With HSE06, we obtain for a two-dimensional crystal of GeP (germanium phosphide) (ε_biax = +2.25% in plane) a computed E_gap of 2.3 eV. Calculations on monoclinic ordered K3Ta0.5Nb0.5Se8 (C2, monoclinic) (-2% biaxial strain parallel to (001)) with PBE yield a strain energy per atom of 1.835 meV per atom and an average in-plane stress (tensile positive) of -0.457 GPa. Calculations on trigonal Zn6S5Te (P3m1, trigonal) with revPBE yield a formation energy from the elements of -0.7 eV per atom. With PBE+D3(BJ), we obtain for cubic Li3Hg (Fm-3m, cubic) a volume of 16 A^3/atom. Experimentally, Li3Hg (Fm-3m) has a volume of 17.65 Å³/atom (diffraction). With PBE, we obtain for orthorhombic GdPt2AgZn2 (Imm2, orthorhombic) (-2.4% biaxial strain parallel to (001)) a unit-cell edge length a of 5.135 Å, a lattice constant b of 5.432 Å, a c-axis lattice parameter of 7.404 Å, a D_calc of 12.64 g/cm³, an average nearest-neighbor distance of 2.717 Å and a shortest bond length from Zn to its first coordination sphere of 2.548 Å. Calculations on orthorhombic ZrNbSi2 (Immm, orthorhombic) with r2SCAN yield a DOS near EF (about ±0.2 eV) of 0.420 states/eV per atom and a mean magnitude of the group velocity on the Fermi surface of 6.315 10⁵ m/s. With GFN1-xTB (tight binding), we obtain for α-PbO2-type titania (+1.6% strain along [001], no Poisson relaxation) a hole effective mass mh* harmonically averaged over directions of 1.152 m_e, a strain energy per atom of 2.077 meV per atom and a uniaxial stress (tension positive) of 4.424 GPa. When unstrained TiO2 (anatase, I41/amd) is measured, the hole mass is 0.8 m_e (298 K). Calculations on rhombohedral Si2CGe (R3m, rhombohedral) (+1.5% uniaxial strain parallel to [0001]) with PBE yield a N(EF) of 0.227 states/eV per atom, a mean magnitude of the group velocity on the Fermi surface of 7.626 10⁵ m/s, a strain energy per atom of 1.535 meV per atom and a uniaxial stress (tension positive) of 2.325 GPa. Calculations on hexagonal Cs2ThF6 (P-62m, hexagonal) with r2SCAN yield a C33 of 117.1 GPa, a C44 of 13.74 GPa, a Voigt-Reuss-Hill Poisson ratio ν_VRH of 0.322, a polycrystalline longitudinal sound velocity of 3.451 km/s, an isotropic aggregate VS of 1.770 km/s and a Debye temperature derived from elastic moduli of 219.8 K. Calculations on monoclinic NbW3S7Se (Pm, monoclinic) (-1% uniaxial strain parallel to [100]) with PBE+D3(BJ) yield a DOS near EF (about ±0.4 eV) of 0.234 states/eV per atom, a strain energy per atom of 1.305 meV per atom and a uniaxial stress (tension positive) of -2.188 GPa. With PET-OMat-S (machine-learned potential), we obtain for W3Mo5N8 (P3m1) a bulk elastic modulus of 361 GPa. Calculations on InAlP2 (P3m1) (on the lattice of GaAlP2) with GW (G0W0 from PBE) yield a computed E_gap of 2.0 eV. Experiment gives In0.5Al0.5P (zincblende random alloy, F-43m) a smallest direct gap of 2.6 eV (film, low-temperature optical absorption).